We ran DFT-PBEsol on the ordered Cd<sub>0.4</sub>Zn<sub>0.6</sub>S (010) surface (Cm, No. 8) (5.8 Å thin film) and found that its EA is 3.8 eV.
We ran DFT-PBEsol on a 2D sheet of strontium dithionate and found that its EA is 2.2 eV.
When the beta-cristobalite-type germanium oxide (110) surface (I-42d, No. 122) (7.2 Å thin film) is calculated with DFT-r2SCAN, the EA is 5.5 eV.
When the (11-20) surface of BeZn3S2Se2 (R3m) (9.5 Å film) is calculated with HSE03, the EA is 3.2 eV.
We ran HISS on the (010) surface of SrYCuS3 (P21/m) (7.7 Å film) and found that its EA is 2.6 eV.
We ran sX-LDA on the SrCaNF (11-20) surface (R3m, No. 160) (9.0 Å thin film) and found that its EA is 2.0 eV.
When the (110) surface of Ta2Se3 (P21/m) (5.9 Å film) is calculated with DFT-r2SCAN, the EA is 4.3 eV.
We ran DFT-r2SCAN on the (11-20) surface of InBiSe2 (R3m) (6.3 Å film) and found that its EA is 3.8 eV.
We ran optB88-vdW on the Al<sub>4</sub>PAsSb<sub>2</sub> (11-20) surface (P3m1, No. 156) (10.3 Å thin film) and found that its EA is 3.9 eV.
We ran DFT-r2SCAN on the Cd<sub>2</sub>Hg<sub>2</sub>ZnS<sub>5</sub> (100) surface (I-4m2, No. 119) (8.1 Å thin film) and found that its EA is 4.5 eV.
When the InAl<sub>2</sub>P<sub>2</sub>As (100) surface (I-4m2, No. 119) (4.0 Å thin film) is calculated with DFT-HSE06, the EA is 3.3 eV.
We ran HSE06+D3 on a 2D sheet of InSeF (C2/m, No. 12) (1L) and found that its EA is 3.8 eV.
We ran DFT-HSE06 on the (001) surface of wolframite-type FeMoO4 (P2/c) (9.8 Å film) (remark: doubtful: the cells may be in different spin or electronic states, so their differences needn't come from the stated change) and found that its EA is 5.6 eV.
We ran DFT-r2SCAN on the RbAgF<sub>2</sub> (10-10) surface (R-3m, No. 166) (4.7 Å thin film) and found that its EA is 2.3 eV.
We ran r2SCAN+D3(BJ) on a 2D sheet of ordered PtS<sub>1.5</sub>Se<sub>0.5</sub> (P2/m, No. 10) (1L) and found that its EA is 4.5 eV.
We ran vdW-DF-C09 on Ti replacing Hf (next to 2 S and 4 Se) in a sheet of Hf<sub>2</sub>Zr<sub>3</sub>S<sub>7</sub>Se<sub>3</sub> (1 out of 4) and found that its EA is 5.4 eV.
We ran DFT-r2SCAN on the (110) surface of SnSe (I4/m) (12.1 Å film) and found that its EA is 3.9 eV. Experimentally, SnSe (orthorhombic (GeS-type, Pnma)) has an electron affinity of 4.03 eV ((100) face, photoemission plus optical absorption).
We ran DFT-HSE06 on the KCdAs (100) surface (P4/nmm, No. 129) (11.3 Å thin film) and found that its EA is 2.9 eV.
We ran rVV10 on a sheet of PdSnSe4 (C2/m) (1 layer) and found that its EA is 5.3 eV.
We ran rMS-RPBEl on the silver gallium ditelluride (11-20) surface (R3m, No. 160) (11.1 Å thin film) and found that its EA is 4.4 eV.
When the LiLa<sub>2</sub>NbO<sub>6</sub> (010) surface (P2<sub>1</sub>/c, No. 14) (8.6 Å thin film) is calculated with DFT-r2SCAN, the EA is 2.0 eV.
We ran HSEsol on a 2D sheet of Th<sub>2</sub>S<sub>2</sub>SeH<sub>2</sub> (R-3m, No. 166) (1L) and found that its EA is 4.3 eV.
We ran DFT-PBEsol on the (100) surface of Ba2TbNbO6 (I4/m) (8.9 Å film) and found that its EA is 3.0 eV.
When a substitutional Al impurity at the Ga site (next to 1 Ga, 1 S and 2 Te) in a sheet of Ga3TeSeS (x_Al = 5.56%) is calculated with HISS (remark: doubtful: the k-mesh, or the interpolation on it, may be too coarse), the EA is 3.3 eV.
When the K<sub>2</sub>CdSnS<sub>4</sub> (100) surface (I-4, No. 82) (18.1 Å thin film) is calculated with HISS, the EA is 3.5 eV.
We ran HSE12 on a 2D sheet of AsP<sub>3</sub> (Pm, No. 6) (2-layer stack) (remark: doubtful) and found that its EA is 3.8 eV.
We ran PBEsol+D3 on the Ca<sub>2</sub>SnSe<sub>4</sub> (010) surface (Pbam, No. 55) (5.8 Å thin film) and found that its EA is 4.2 eV.
When the ordered Hg<sub>0.5</sub>Zn<sub>0.5</sub>O (110) surface (I-42d, No. 122) (5.3 Å thin film) is calculated with DFT-r2SCAN, the EA is 4.5 eV.
We ran HISS on the FrNa<sub>2</sub>SbS<sub>4</sub> (100) surface (I-42m, No. 121) (11.0 Å thin film) and found that its EA is 3.0 eV.
When the Cs<sub>2</sub>In<sub>2</sub>As<sub>2</sub>O (010) surface (C2/m, No. 12) (10.8 Å thin film) is calculated with mTASK, the EA is 1.6 eV.
We ran HSE06+D3(BJ) on a 2D sheet of CaSb<sub>2</sub>O<sub>4</sub> (C2/m, No. 12) (1L) and found that its EA is 1.6 eV.
We ran HLE17 on the B2 potassium fluoride (110) surface (9.0 Å thin film) and found that its EA is 0.9 eV.